Mo<sub>2</sub>NbN<sub>3</sub> (#164)
functional: PW91
average DOS within approximately ±0.2 eV of the Fermi level: 0.584 states/eV per atom

cubic SrF<sub>2</sub>, +1.5% biaxial strain in the (001) plane
functional: HSE06
theoretical energy gap: 8.61 eV

RbO (#71)
functional: PBE
remark: without LO-TO splitting
highest optical phonon frequency at Γ: 790 cm⁻¹
expt.: highest zone-centre phonon 782 cm⁻¹ (powder, Raman)

layered LiCoO2 (R-3m)
functional: LDA
minimum optical phonon frequency ω<sub>min</sub> at the Γ point (imaginary modes negative): 259.9 cm⁻¹

AuIn2 (Fm-3m)
functional: rSCAN
cell volume per atom: 23.7 Å3/atom
expt.: volume 22.91 Å³/atom (diffraction)

BiGa<sub>2</sub>N<sub>3</sub> (#156)
functional: PET-OMat-S (machine-learned potential)
remark: without LO-TO splitting
highest optical phonon frequency at Γ: 655 cm⁻¹

Sr<sub>3</sub>Hf<sub>2</sub>SnO<sub>9</sub> (#164), -0.8% biaxial strain in the (0001) plane
functional: PBEsol
elastic strain energy: 1.806 meV per atom
mean in-plane stress σ<sub>∥</sub> (positive = tensile): -2.456 GPa

BaPbZrNbO<sub>6</sub> (#129)
functional: PBE
remark: doubtful: it includes the strain energy of another functional's geometry
formation energy: -2.60 eV per atom

InBi (#129)
functional: PET-OMat-S (machine-learned potential)
cell volume per atom: 31.4 Å3/atom
expt.: volume 29.88 Å³/atom (diffraction)

ReMn5Pt2 (Amm2), -2.4% uniaxial strain along [001], other dimensions held
functional: MACE-MPA-0 (machine-learned potential)
elastic strain energy: 6.763 meV per atom
σ (uniaxial, tension positive): -6.948 GPa

LiSnTeSe (#160)
functional: PET-OMat-S (machine-learned potential)
bulk modulus B: 33 GPa

InGa3O6 (Cm), +2% biaxial strain in the (010) plane, other dimensions held
functional: PBEsol
avg. NN distance r<sub>NN</sub>: 1.906 angstrom
minimum first-shell coordination distance d<sub>min</sub> of In: 2.121 angstrom
longest center-to-vertex distance in the In coordination polyhedron: 2.227 angstrom

EuPbS<sub>2</sub> (#166), -3% biaxial strain in the (0001) plane
functional: r2SCAN
net magnetization: 1.75 μ_B/atom

ZnGeTi<sub>2</sub>O<sub>6</sub> (#146), -1% biaxial strain in the (0001) plane
functional: r2SCAN
cell volume per atom: 11.1 Å3/atom

Hg<sub>4</sub>ZnSeTe<sub>4</sub> (#82)
functional: PBE
formation energy: -0.26 eV per atom

La<sub>2</sub>Zr<sub>2</sub>O<sub>7</sub> (#227), -3% uniaxial strain along [110]
functional: PET-MAD-S 1.6 (machine-learned potential)
elastic strain energy: 9.575 meV per atom
σ (uniaxial, tension positive): -7.185 GPa

CdB<sub>2</sub>ZrO<sub>6</sub> (#148), -1% biaxial strain in the (0001) plane
functional: rVV10
directionally averaged hole effective mass (harmonic mean): 1.221 m₀

Hf<sub>2</sub>ZrS<sub>5</sub>Se (#156)
functional: HSEsol
theoretical minimum direct band gap: 1.802 eV

CdHfSi2O7 (C2)
functional: PBEsol
directionally averaged hole effective mass (harmonic mean): 2.132 m₀

ZrSiO<sub>4</sub> (#216)
functional: GW (G0W0 from PBEsol)
theoretical energy gap: 7.12 eV
expt.: ZrSiO4 (phase not stated): band gap 6.5 eV (approximate)

BaCa<sub>2</sub>As<sub>2</sub> (#164)
functional: PBEsol
formation energy: -1.16 eV per atom

TaW<sub>7</sub> (#65)
functional: MACE-MPA-0 (machine-learned potential)
cell volume per atom: 16.3 Å3/atom

Li<sub>4</sub>SrCS (#187)
functional: PBE
remark: doubtful: the gap is so narrow that the bands may be inverted
directionally averaged hole effective mass (harmonic mean): 0.725 m₀

NbW<sub>2</sub>S<sub>6</sub>, 2D slab, +2% biaxial strain in its plane
functional: MACE-MPA-0 (machine-learned potential)
elastic strain energy: 10.65 meV per atom
average in-plane stress (tensile positive): 2.679 N/m